DFT results

| compound | symmetry | system | theory | remark | calculated band gap [eV] | experiment |
|---|---|---|---|---|---|---|
| TaCaO$_2$N | Pmc2$_1$ | r2SCAN-optimized structure | CAM-B3LYP | - | 5.50 | TaCaO2N (alloy, Pnma): band gap 2.6 eV |
| B<sub>12</sub>H<sub>10</sub>O<sub>24</sub>Zn | P2<sub>1</sub>/c | - | LAK | - | 6.31 | - |
| orthorhombic Zn$_2$BaAs$_2$ | - | - | DFT (LDA) | - | 0.08 | Zn2BaAs2 (tetragonal ThCr2Si2-type (beta), I4/mmm): band gap 0.23 eV (ceramic, four-probe dc conductivity) |
| Pb$_3$BiP$_3$O$_{12}$ | Cc | - | r2SCAN0 | - | 6.22 | - |
| Nb3Se5Cl7 | P21/m | - | DFT-HSE06 | it relaxed far from the starting structure | 2.24 | band gap 1.49 eV (monoclinic, 300 K) |
| VCl$_3$ | R$\bar{3}$ | - | optB86b-vdW | - | 0.00 | VCl3 (R-3): band gap 2.08 eV (film, 1 layer, 4.3 K, scanning tunnelling spectroscopy) |
| columbite Nb$_2$CaO$_6$ | - | r2SCAN-optimized structure | r2SCAN0 | - | 6.43 | - |
| Ta$_2$Sn$_2$O$_7$ | Fd$\bar{3}$m | r2SCAN-optimized structure | G₀W₀@r2SCAN | - | 2.68 | - |